When Ni4B3 (Pnma) is measured, the volume is 8.36 Å³/atom (diffraction). orthorhombic Ni4B3 was studied in r²SCAN+D4, where its volume equals 8.1 Å³/atom.